compound  space group  functional  result  lab value
BaCo<sub>2</sub>O<sub>4</sub>  I4<sub>1</sub>/a  DFT (r2SCAN)  D<sub>calc</sub> 5.68 g cm⁻³; decomposition energy ΔE<sub>d</sub> (compound minus competing phases) 107 meV/atom; energy of cohesion 4.99 eV per atom  -
Ni<sub>3</sub>Sn<sub>4</sub>  C2/m  DFT (r2SCAN)  V/N 18 A^3/atom  volume = 17.86 Å³/atom (diffraction)
CaCuS<sub>2</sub>Sn  P4/nmm  DFT (r2SCAN)  V/N 22 A^3/atom  -
Cu<sub>2</sub>O<sub>6</sub>SeTi  P-1  r2SCAN+rVV10  D<sub>calc</sub> 4.95 g cm⁻³; decomposition energy ΔE<sub>d</sub> (compound minus competing phases) 47 meV/atom; energy of cohesion 4.84 eV per atom  -
F<sub>4</sub>Fe<sub>3</sub>GaO<sub>4</sub>  P1  r2SCAN+U  B<sub>0</sub> 151 GPa  -
Bi<sub>2</sub>S<sub>5</sub>  P2<sub>1</sub>  r2SCAN+rVV10  D<sub>calc</sub> 5.12 g cm⁻³; decomposition energy ΔE<sub>d</sub> (compound minus competing phases) 25 meV/atom; energy of cohesion 3.22 eV per atom  -
Ca<sub>2</sub>O<sub>4</sub>Si  Pc  DFT (r2SCAN)  B<sub>0</sub> 41 GPa  Ca2O4Si (P21/c): bulk modulus = 103 GPa (powder)
H<sub>6</sub>SrTi<sub>2</sub>  Pnma  DFT (r2SCAN)  largest atomic magnetic moment 0.52 Bohr magnetons; saturation magnetisation μ_0M_s 0.00 T; magnitude of the spin polarisation P at the Fermi energy 0.00 %  -
CuSb2  Pnnm  r2SCAN+rVV10  D<sub>calc</sub> 7.47 g cm⁻³; energy of cohesion 3.16 eV per atom; D(E<sub>F</sub>) 0.416 per eV per atom  -
La2SnS  R-3m  r2SCAN+rVV10  D<sub>calc</sub> 5.88 g cm⁻³; decomposition energy ΔE<sub>d</sub> (compound minus competing phases) 91 meV/atom; energy of cohesion 5.36 eV per atom; D(E<sub>F</sub>) 0.42 per eV per atom  -
BiLi<sub>3</sub>MnTe  R-3m  r2SCAN+rVV10  B<sub>0</sub> 32 GPa  -
GeW<sub>6</sub>  P2<sub>1</sub>/m  DFT (r2SCAN)  D<sub>calc</sub> 17.51 g cm⁻³; decomposition energy ΔE<sub>d</sub> (compound minus competing phases) 140 meV/atom; energy of cohesion 7.24 eV per atom; D(E<sub>F</sub>) 0.40 per eV per atom  -
PrZrCl7  P-1  r2SCAN+rVV10  formation enthalpy -2.4 eV per atom  -
CsBiMoSe5  P1  DFT (r2SCAN)  V/N 32 A^3/atom  -
CrGa<sub>2</sub>ScSe<sub>6</sub>  Pmn2<sub>1</sub>  r2SCAN+rVV10  largest atomic magnetic moment 2.94 Bohr magnetons; saturation magnetisation μ_0M_s 0.00 T; ferromagnetic stabilization energy relative to the lowest competing magnetic order -2 meV per magnetic atom  -
Al<sub>2</sub>GaMoTe<sub>6</sub>  P1  r2SCAN+rVV10  V/N 30 A^3/atom  -